Calculated properties

Formula; Space group; System; Functional; Remark; Result; experiment
diamond cubic silicon; Fd-3m, cubic; substitutional phosphorus atom (P_{Si}), 1/54 substitution; DFT (PBEsol); -; "lattice constant a 5.425 Å; mean distance from the doped site to its 4 nearest neighbours 2.349 Å; change in volume per atom -0.490 %"; -
rhombohedral ordered Ge0.25Si0.75; R-3m, rhombohedral; -; DFT (PBE); -; "lattice constant a 3.921 Å; lattice constant c 38.38 Å"; -
rhombohedral ordered Sn0.25Si0.75; R3, rhombohedral; aluminum substitutional on tin (Al_{Sn}) (site 3 of 3), 1/6 substitution; DFT (PBE); -; "lattice constant a 6.958 Å; lattice constant c 20.06 Å; mean distance from the doped site to its 4 nearest neighbours 2.528 Å; change in volume per atom -1.617 %"; -
monoclinic magnesium zinc oxide Mg2ZnO3; C2/c, monoclinic; -; DFT (PBE); -; "lattice constant a 5.245 Å; lattice constant b 9.064 Å; lattice constant c 5.249 Å"; -
rhombohedral ordered Ta0.4Nb0.6C; R-3m, rhombohedral; -; DFT (r2SCAN); -; "lattice constant a 3.164 Å; lattice constant c 38.75 Å"; -
Li2NbBiO6; R3; Sn substituting for Bi, 1 in 4; DFT (PBEsol); -; "lattice constant a 5.318 Å; lattice constant c 14.29 Å; mean distance from the doped site to its 6 nearest neighbours 2.090 Å; change in volume per atom -1.031 %"; -
rhombohedral lead cadmium telluride PbCdTe2; R-3m, rhombohedral; -; DFT (PBE); -; "lattice constant a 4.493 Å; lattice constant c 21.92 Å"; -
rocksalt cesium fluoride; Fm-3m, cubic; -; DFT (r2SCAN); -; "lattice constant a 6.012 Å; density 4.643 g/cm³; mean distance to the nearest neighbour 3.006 Å; mean distance from Cs to its 6 nearest neighbours 3.006 Å"; a = 6.02 Å (NaCl structure, 293 K), density 4.64 g/cm³ (single crystal)
HfC; I4/mmm; S substituting for C, under +1% of biaxial strain in the (001) plane, 1 in 16; DFT (PBEsol); -; "lattice constant a 3.289 Å; lattice constant c 4.637 Å; mean distance from the doped site to its 6 nearest neighbours 2.448 Å; change in volume per atom 1.092 %"; -
SnGe3SSe3; Pm; -; rev-vdW-DF2; -; "lattice constant a 4.452 Å; lattice constant b 3.898 Å; lattice constant c 11.04 Å; β of the conventional cell 90.02 °"; -
cubic cerium (Ce); Fm-3m, cubic; -; DFT (PBEsol); -; "lattice constant a 4.567 Å; density 9.771 g/cm³; mean distance to the nearest neighbour 3.229 Å; mean distance from Ce to its 12 nearest neighbours 3.229 Å"; "a = 4.82 Å (dense fcc (low-temperature), below 100 K); Ce (cubic): density 6.9 g/cm³ (single crystal, 298 K, X-ray diffraction)"
tetragonal indium bismuth fluoride In2BiF; P4/nmm, tetragonal; selenium substitutional on bismuth (Se_{Bi}), dopant: Se, 25%; PBE+D3(BJ); -; "lattice constant a 4.088 Å; lattice constant c 12.00 Å; mean distance from the doped site to its 5 nearest neighbours 2.908 Å; change in volume per atom -1.149 %"; -
rhombohedral bismuth; R-3m, rhombohedral; -; DFT (PBE); -; "lattice constant a 4.589 Å; lattice constant c 12.12 Å; density 9.422 g/cm³; mean distance to the nearest neighbour 3.112 Å; shortest distance between two atoms 3.112 Å"; a = 4.55, c = 11.862 Å (rhombohedral), density 9.7 g/cm³ (293 K)
tetragonal magnesium aluminate (MgAl2O4); I41/amd, tetragonal; antimony substitutional on magnesium (Sb_{Mg}), 1/4 substitution; DFT (PBE); -; "lattice constant a 5.834 Å; lattice constant c 8.460 Å; mean distance from the doped site to its 4 nearest neighbours 2.190 Å; change in volume per atom 5.782 %"; -
triclinic Al3Ga3As2Sb4; P1, triclinic; -; DFT (PBEsol); -; "lattice constant a 4.231 Å; lattice constant b 7.353 Å; lattice constant c 11.20 Å"; -
LaY5O9; Cm; -; DFT (PBE); -; "lattice constant a 14.12 Å; lattice constant b 3.551 Å; lattice constant c 8.745 Å; β of the conventional cell 99.44 °"; -
silver subfluoride (Ag2F); P-3m1; Cd substituting for Ag, 1 in 18; DFT (r2SCAN); -; "lattice constant a 3.008 Å; lattice constant c 5.735 Å; mean distance from the doped site to its 3 nearest neighbours 2.306 Å; change in volume per atom 1.097 %"; -
Li3Ag5; P3m1; Zn substituting for Ag (site 4 of 5), 5% Zn; DFT (PBE); -; "lattice constant a 2.933 Å; lattice constant c 18.58 Å; mean distance from the doped site to its 12 nearest neighbours 2.889 Å; change in volume per atom -0.676 %"; -
Si7C; Amm2; Al substituting for Si (site 5 of 5), 1 in 28; DFT (PBE); -; "lattice constant a 3.656 Å; lattice constant b 7.371 Å; lattice constant c 10.52 Å; mean distance from the doped site to its 4 nearest neighbours 2.368 Å; change in volume per atom 0.358 %"; -
tetragonal Hf4CN2; I4/mmm, tetragonal; -; DFT (r2SCAN); -; "lattice constant a 4.531 Å; lattice constant c 9.244 Å"; -
Ge3SiO8; P2/m; In substituting for Si, 1 in 4; DFT (PBE); -; "lattice constant a 4.477 Å; lattice constant b 2.893 Å; lattice constant c 8.937 Å; mean distance from the doped site to its 6 nearest neighbours 2.104 Å; change in volume per atom 3.656 %"; -
AgAl3; C2/m; Pb substituting for Al (next to 4 Ag and 8 Al), 1 in 27; DFT (PBE); -; "lattice constant a 9.720 Å; lattice constant b 2.901 Å; lattice constant c 4.996 Å; mean distance from the doped site to its 12 nearest neighbours 3.035 Å; change in volume per atom 2.623 %"; -
calcite-type magnesium carbonate; -; cobalt substitutional on magnesium (Co_{Mg}), 1/8 substitution; DFT (r2SCAN); -; "lattice constant a 4.638 Å; lattice constant c 14.87 Å; mean distance from the doped site to its 6 nearest neighbours 2.105 Å; change in volume per atom 0.044 %"; -
tetragonal Ti2BaAs2O; P4/mmm, tetragonal; -; DFT (PBE); -; "lattice constant a 4.061 Å; lattice constant c 7.383 Å"; a = 4.046, c = 7.272 Å (powder)
rhombohedral lanthanum zirconium oxide La4Zr3O12; R-3, rhombohedral; -; DFT (PBEsol); -; "lattice constant a 5.805 Å; lattice constant c 26.41 Å; density 6.602 g/cm³; mean distance to the nearest neighbour 2.138 Å; mean distance from Zr to its 6 nearest neighbours 2.098 Å"; -
NiO; Fm-3m; -; DFT (PBEsol); not the ground state; lattice constant a 4.113 Å; a = 4.2 Å (cubic)
TiSTe; -; P substituting for S in a sheet, under +3% of biaxial strain in its plane, 1 in 12; DFT (PBEsol); -; "lattice constant a 3.626 Å; height between the outermost atoms 3.070 Å; mean distance from the doped site to its 3 nearest neighbours 2.381 Å; change in area per atom 0.000 %"; -
orthorhombic ruthenium cobalt silicide RuCo3Si8; Cmmm, orthorhombic; -; DFT (PBEsol); -; "lattice constant a 7.577 Å; lattice constant b 10.94 Å; lattice constant c 3.782 Å; density 5.322 g/cm³; mean distance to the nearest neighbour 2.305 Å; mean distance from Co to its 8 nearest neighbours 2.310 Å"; -
monoclinic ordered PdGe0.5Si0.5; P21/m, monoclinic; -; DFT (PBE); -; "lattice constant a 5.748 Å; lattice constant b 3.500 Å; lattice constant c 6.304 Å; density 8.211 g/cm³; mean distance to the nearest neighbour 2.480 Å; β of the conventional cell 90.03 °"; -
W3ReS8; Pmm2; Cl substituting for S (site 4 of 4), 6.25% Cl; PBE+D3(BJ); -; "lattice constant a 3.141 Å; lattice constant b 12.41 Å; lattice constant c 5.438 Å; mean distance from the doped site to its 3 nearest neighbours 2.672 Å; change in volume per atom 1.968 %"; -
rhombohedral vanadium tantalum carbide VTaC2; R-3m, rhombohedral; molybdenum substitutional on vanadium (Mo_{V}), dopant: Mo, 14.3%; DFT (PBE); -; "lattice constant a 3.088 Å; lattice constant c 14.94 Å; mean distance from the doped site to its 6 nearest neighbours 2.177 Å; change in volume per atom 0.991 %"; -
trigonal tantalum tungsten molybdenum carbide TaW2Mo2C5; P3m1, trigonal; manganese substitutional on tungsten (Mn_{W}) (site 1 of 2), dopant: Mn, 25%; DFT (PBEsol); -; "lattice constant a 2.899 Å; lattice constant c 14.00 Å; mean distance from the doped site to its 6 nearest neighbours 2.053 Å; change in volume per atom -2.219 %"; -